Simulation summary

DFT-r2SCAN gives CoNi<sub>2</sub>V (Ama2) a calculated bandgap energy of 0.0 eV.

PBE predicts that Ti Σ7(21-30) GB + Ca + Ni has a grain boundary energy of -0.308 J m-2 and a grain-boundary segregation energy E<sub>seg</sub> of -1.06 eV per solute.

r²SCAN+D4 predicts that Br<sub>6</sub>Cu<sub>2</sub>Hf (R-3) has a formation energy from the elements of -1.0 eV/atom.

DFT-PBE gives BaCaSb (I4/mmm) an atomic volume of 38 Å³ per atom.

DFT-r2SCAN predicts that O<sub>6</sub>Sn<sub>2</sub>Zr (Pnnm) has a formation energy from the elements of -2.5 eV/atom.

DFT-r2SCAN predicts that BiCuO<sub>2</sub> (R-3m) has an atomic volume of 17 Å³ per atom.

r²SCAN+rVV10 gives N<sub>2</sub>NbO<sub>2</sub>Ta (P-1) a formation energy from the elements of -2.1 eV/atom.

r²SCAN+rVV10 predicts that GeS<sub>3</sub>Si (P2<sub>1</sub>/c) has a D<sub>calc</sub> of 2.82 g/cm³, a decomposition energy (negative if stable) of 26 meV/atom and an energy of cohesion of 4.17 eV/atom.

RPBE predicts that the (0001) face of uranium monoarsenide (UAs) (R-3m) has a H adsorption energy (RPBE) of -0.97 eV, a CO adsorption energy (RPBE) of -2.48 eV and a DFT-RPBE adsorption energy of atomic hydrogen minus that of CO of 1.51 eV.

DFT-PBE predicts that the (100) surface of BaPtSi3 (I4mm) has a WF of 3.6 eV.

DFT-PBEsol predicts that Ni<sub>6</sub>Sn<sub>6</sub>Ta<sub>5</sub> (Cm) has a magnetic moment of 0.0 μ_B/atom.

DFT-PBE predicts that Rh<sub>2</sub>Th (P6<sub>3</sub>/mmc) has a formation energy from the elements of -0.8 eV/atom.

DFT-HSE06 predicts that ReSeS (F-43m) has a calculated smallest direct band-gap energy E<sub>g</sub>,dir of 1.67 eV. Experiment gives ReSeS (alloy, P-1) an optical gap of 1.39 eV (exciton peak in optical absorption).

PET-MAD, on structures that it relaxed and DFT didn't predicts that the (1 1 0) face of AlB<sub>2</sub>Mo<sub>2</sub> (P4/mbm) (remark: on the Mo side of (110), nearest to B and Mo) has a dissociation barrier of adsorbed N<sub>2</sub> (MLIP, on MLIP-relaxed structures) of 1.33 eV, a MLIP transition-state energy for N<sub>2</sub> dissociation on MLIP-relaxed structures of -0.23 eV and a MLIP energy of adjacent coadsorbed N<sub>2</sub> fragments (MLIP-relaxed structures) of -2.21 eV.

DFT-PBE predicts that the TiN metal gate on 1.8 nm HfO<sub>2</sub> over 0.4 nm SiO<sub>2</sub> (cap plane: 1 Al, oxygen plane: 2 N, contact plane: 4 Hf) has a work of separation per unit area of 7.19 J m-2.

DFT-HSE06 predicts that P<sub>3</sub>PrZn<sub>3</sub> (P6<sub>3</sub>/mmc) (remark: 4f levels left out) has a calculated bandgap energy of 0.5 eV.

r²SCAN+rVV10 gives KPt<sub>4</sub>Rb (F-43m) a formation energy from the elements of -0.2 eV/atom.

r²SCAN+rVV10 gives Cs<sub>2</sub>PdPt<sub>2</sub>S<sub>4</sub> (Fmmm) a magnetic moment of 0.0 μ_B/atom.

DFT-r2SCAN gives CsF<sub>11</sub>Pb<sub>3</sub>Sr<sub>2</sub> (Cm) a formation energy from the elements of -3.2 eV/atom.

DFT-PBEsol predicts that GaIn<sub>3</sub>As<sub>4</sub> on In<sub>2</sub>AsSb (ε = +0.5%) with cation-first stacking has a magnitude of the barrier strain of 5.92 %.

DFT-r2SCAN predicts that the (1 1 1) face of Heusler LuNi<sub>2</sub>Sn (nonmagnetic calculation) has a γ<sub>surf</sub> of 1.5 J m-2.

r²SCAN+rVV10 predicts that O<sub>6</sub>PbSn<sub>2</sub> (P-31m) has a magnetic moment of 0.0 μ_B/atom.

DFT-r2SCAN predicts that the (1 1 1) face of LuOs<sub>2</sub>Ta (Fm-3m) has a γ<sub>surf</sub> of 2.9 J m-2.

r²SCAN predicts that GaAs alloyed with 40% GaP, C-doped to 10^17.15 cm⁻³ and grown at 600 °C with an anion share of 0.7 has a log₁₀ of the free-hole density n<sub>h</sub> in cm⁻³ of 17.12, a base-10 logarithm of the compensating charge per cubic centimeter of 13.87 and a dopant chemical potential relative to saturation of 1.34 eV.